Q: What does v2-sregTM give for UNCl (No. 129)?
A: The largest atomic spin magnetic moment is 1.956 μB.

In the lab, Sr3V2O8 (R-3m) shows a volume of 14.10 Å³/atom (diffraction).
Q: What does CHGNet 0.3.0 (machine-learned potential) give for palmierite-type Sr3V2O8?
A: The V/N is 15 Å³ per atom.

Task: estimate the PBEsol result for the lead magnesium mercury telluride Pb3MgHg2Te6 (No. 65) (under 8 GPa pressure).
Answer: V/N 27 Å³ per atom

In experiments on unstrained CrCl3 (phase not stated), the band gap is 3.0 eV (bulk).
Q: What does BEEF-vdW give for the chromium chloride CrCl3 (No. 221) (using the MoCl3 cell parameters)?
A: The calculated band-gap energy is 0.0 eV.

Q: What does HSE06@PBE give for the lithium sulfide Li2S (No. 62)?
A: The calculated band-gap energy is 4.9 eV.

Task: estimate the HSE06 result for MgZn2SSe2 (No. 36).
Answer: calculated band-gap energy 3.2 eV

Task: estimate the PET-OMAD-S (machine-learned potential) result for the hafnium tin zirconium sulfide HfSn2ZrS8 (No. 12).
Answer: V/N 23 Å³ per atom

Task: estimate the r2SCAN+rVV10 result for RuFeP4 (P2/m) (+2% biaxial strain in the (001) plane).
Answer: total energy per atom referenced to zero strain 15.53 meV/atom and average in-plane normal stress (+ tensile, − compressive) 8.935 GPa

Q: What does HSE06 give for the barium copper silicide BaCuSi2 (No. 63)?
A: The density of states N(E) averaged over approximately EF ± 0.2 eV is 0.329 states/eV per atom.

Task: estimate the r2SCAN+rVV10 result for the Fe-Pt-Cu compound Fe3Pt12Cu (No. 123) (remark: not the ground state).
Answer: calculated band-gap energy 0.0 eV

Task: estimate the GW (G0W0@PBEsol) result for AgH4C2N3Se2 (No. 14) (using the AgH4C2N3S2 cell parameters).
Answer: calculated band-gap energy 3.1 eV

Q: What does PBEsol give for the Fe-Pd-Ni compound FePd3Ni2 (No. 65)?
A: The total magnetic moment per atom is 0.9 μB per atom.

Task: estimate the PET-MAD-S 1.6 (machine-learned potential) result for the yttrium tungsten nitride YWN3 (No. 26).
Answer: ΔHf -1.2 eV per atom

Task: estimate the PBEsol0 result for ZrSn2Se3S3 (No. 146).
Answer: calculated band-gap energy 1.7 eV

Task: estimate the SevenNet-l3i5 (machine-learned potential) result for MnNbRh2 (P4/mmm) (remark: doubtful: it relaxed to a cell whose proportions differ from the given one's by over 8%; without LO-TO splitting).
Answer: maximum zone-center phonon frequency (no LO-TO splitting) 304 cm^-1

Measurements on unstrained NbAl3 (phase not stated) find a band gap of 0 eV (metallic, no gap).
Task: estimate the HSE06 result for D022 NbAl3 (No. 139) (+1.5% [100]/[001] shear strain).
Answer: calculated band-gap energy 0.0 eV